{"formula": "NaBeAs", "sg": "P63/mmc", "xc": "DFT-HSE06", "V/N [Å3/atom]": 18.7, "lab value": "volume = 18.85 Å³/atom (diffraction)"}
{"formula": "orthorhombic Tb₂Cu₅Zn₂", "sg": "#36", "case": "treated as non-magnetic", "xc": "DFT-PBE", "formation energy per atom [eV atom⁻¹]": -0.24}
{"formula": "rhombohedral Cr₃VO₆", "sg": "#146", "xc": "DFT-PBE", "V/N [Å3/atom]": 9.8}
{"formula": "trigonal Sr₂PoBr₂", "sg": "#164", "xc": "DFT-HSE06", "calculated smallest direct gap [eV]": 3.29}
{"formula": "tetragonal KCaSb", "sg": "#129", "xc": "DFT-HSE06", "calculated energy band gap [eV]": 2.17}
{"formula": "orthorhombic EuNiSn₂", "sg": "#63", "xc": "DFT-r2SCAN", "shear modulus G [GPa]": 31, "Young's modulus (Y) [GPa]": 79}
{"formula": "monoclinic K₂FeH₅", "sg": "#12", "xc": "DFT-r2SCAN", "crystallographic density Dx [g/cm^3]": 2.12, "E_coh per atom [eV atom⁻¹]": 2.37}
{"formula": "tetragonal Ca₂Sc₂CAs₂", "sg": "#139", "xc": "DFT-r2SCAN", "formation energy per atom [eV atom⁻¹]": -1.24}
{"formula": "cubic BaRhSi", "sg": "#198", "xc": "optB86b-vdW", "calculated energy band gap [eV]": 0.00}
{"formula": "cubic CsCrCl₃", "sg": "#221", "xc": "DFT-r2SCAN", "V/N [Å3/atom]": 25.6, "lab value": "CsCrCl3 (P63mc): volume = 28.38 Å³/atom (diffraction)"}
{"formula": "ErCl3", "sg": "C2/m", "xc": "DFT-HSE06", "remark": "4f levels left out", "calculated energy band gap [eV]": 6.00}
{"formula": "BaAlBO4", "sg": "P31c", "xc": "DFT-r2SCAN", "V/N [Å3/atom]": 12.7}
{"formula": "HoAl3", "sg": "P63/mmc", "xc": "DFT-PBE", "shear modulus G [GPa]": 40.4, "Young's modulus (Y) [GPa]": 102}
{"formula": "tetragonal Na₅CuO₂S", "sg": "#123", "xc": "DFT-PBE", "crystallographic density Dx [g/cm^3]": 2.34, "energy relative to the most stable decomposition products [meV per atom]": -7, "E_coh per atom [eV atom⁻¹]": 3.14}
{"formula": "monoclinic Ti(HF₂)F₂", "sg": "#12", "xc": "DFT-HSE06", "calculated smallest direct gap [eV]": 2.89}
{"formula": "tetragonal Mn₃CuZn", "sg": "#107", "xc": "DFT-r2SCAN", "formation energy per atom [eV atom⁻¹]": -0.09}
{"formula": "monoclinic FrTlLu₂Se₄", "sg": "#10", "xc": "HSEsol", "V/N [Å3/atom]": 29.3}
{"formula": "tetragonal K₄RhO₅", "sg": "#79", "xc": "DFT-HSE06", "largest site-resolved magnetic moment [Bohr magnetons]": 1.18, "magnetisation μ0M [T]": 0.00, "energy by which FM order is favored over the best competing order [meV per magnetic atom]": -2}
{"formula": "triclinic La₂AlNbO₆", "sg": "#2", "xc": "DFT-r2SCAN", "crystallographic density Dx [g/cm^3]": 6.71, "energy relative to the most stable decomposition products [meV per atom]": 132, "E_coh per atom [eV atom⁻¹]": 6.78}
{"formula": "tetragonal CsSrMn₃As₃", "sg": "#129", "xc": "r2SCAN+rVV10", "crystallographic density Dx [g/cm^3]": 5.31, "energy relative to the most stable decomposition products [meV per atom]": 13, "E_coh per atom [eV atom⁻¹]": 3.60}
{"formula": "cubic GdPd₇Be", "sg": "#216", "xc": "DFT-r2SCAN", "remark": "the magnetic order is undecided", "largest site-resolved magnetic moment [Bohr magnetons]": 7.01, "magnetisation μ0M [T]": 0.59, "abs((N_↑ − N_↓)/(N_↑ + N_↓)) at EF [%]": 11, "energy by which FM order is favored over the best competing order [meV per magnetic atom]": 1}
{"formula": "W2CCl2", "sg": "R-3m", "xc": "r2SCAN+rVV10", "V/N [Å3/atom]": 16.6}
{"formula": "Ce2Si3", "sg": "Cmcm", "xc": "DFT-PBE", "crystallographic density Dx [g/cm^3]": 5.70, "energy relative to the most stable decomposition products [meV per atom]": -3, "E_coh per atom [eV atom⁻¹]": 5.15, "electronic density of states at the Fermi level N(EF) [per eV per atom]": 1.65}
{"formula": "RbMnO2", "sg": "P-62c", "xc": "DFT-r2SCAN", "remark": "the magnetic order is undecided", "largest site-resolved magnetic moment [Bohr magnetons]": 3.20, "magnetisation μ0M [T]": 0.54, "abs((N_↑ − N_↓)/(N_↑ + N_↓)) at EF [%]": 100}
{"formula": "Cu2HgSCl2", "sg": "C2/m", "xc": "r2SCAN+rVV10", "magnetic moment per atom [μ_B/atom]": 0.00}
{"formula": "orthorhombic TlAuS", "sg": "#62", "xc": "DFT-HSE06", "calculated energy band gap [eV]": 1.31}
{"formula": "KCu3Te3", "sg": "C2/m", "xc": "r2SCAN+rVV10", "crystallographic density Dx [g/cm^3]": 5.52, "energy relative to the most stable decomposition products [meV per atom]": 2, "E_coh per atom [eV atom⁻¹]": 3.35, "electronic density of states at the Fermi level N(EF) [per eV per atom]": 0.35}
{"formula": "LaAl", "sg": "Cmcm", "xc": "DFT-PBE", "formation energy per atom [eV atom⁻¹]": -0.35}
{"formula": "Ba2Ag2NiO2S2", "sg": "I4/mmm", "xc": "DFT-r2SCAN", "magnetic moment per atom [μ_B/atom]": 0.00}
{"formula": "orthorhombic YPdZn₂", "sg": "#63", "xc": "DFT-r2SCAN", "energy relative to the most stable decomposition products [meV per atom]": 19, "electronic density of states at the Fermi level N(EF) [per eV per atom]": 0.55}
{"formula": "orthorhombic LuAlO₃", "sg": "#62", "xc": "PBEsol ΔSCF", "Stokes shift ΔS for Ce³⁺ ions [eV]": 0.50}
{"formula": "tetragonal RbZnScF₆", "sg": "#129", "xc": "DFT-r2SCAN", "calculated smallest direct gap [eV]": 6.96}